DFT results

SevenNet-l3i5 (machine-learned potential) predicts that Ba2ScTaO6 in P4/mmm has a bulk modulus of 141 GPa.

GGA-PBEsol predicts that Sb2Si2O7 in Fd-3m has a bulk modulus of 222 GPa.

PET-MAD-S 1.6 (machine-learned potential) predicts that palladium monosilicide (PdSi) in P213 has a bulk modulus of 148 GPa.

GGA-PBEsol gives Ru2Ni in P-3m1 a bulk modulus of 289 GPa.

WC gives rhombohedral potassium niobium oxide in R3m a bulk modulus of 145 GPa. In experiments on KNbO3 (Amm2), the bulk modulus is 142 GPa (high-pressure X-ray diffraction).

MACE-MPA-0 (machine-learned potential) gives Ga3PAsSb in Cm a bulk modulus of 61 GPa.

MACE-MPA-0 (machine-learned potential) predicts that Co2RuPdSi8 in Pmm2 has a bulk modulus of 161 GPa.

EAM (force field) predicts that PtFe4 in I4/mmm has a bulk modulus of 210 GPa.

GGA-PBE predicts that ruthenium metal (Ru) has a bulk modulus of 315 GPa. When it is measured, the bulk modulus is 320.8 GPa (hcp).

GFN1-xTB (tight binding) gives SnSi3 in P3m1 a bulk modulus of 74 GPa.

PET-OMat-S (machine-learned potential) predicts that Ti4ZnSiC2 in P-6m2 has a bulk modulus of 136 GPa.

GGA-PBE predicts that tantalum trialuminide (TaAl3) in I4/mmm (on the lattice of VAl3) has a bulk modulus of 179 GPa.

PET-OMAD-S (machine-learned potential) gives α-AuTi3 a bulk modulus of 130 GPa.

SevenNet-l3i5 (machine-learned potential) gives Mg2TeS in P4/mmm a bulk modulus of 55 GPa.

MACE-MPA-0 (machine-learned potential) predicts that TiMoRu3Co3 in P-4m2 has a bulk modulus of 227 GPa.

MACE-MPA-0+D3(BJ) (machine-learned potential) gives Y2Ga2AlN5 in R-3m a bulk modulus of 197 GPa.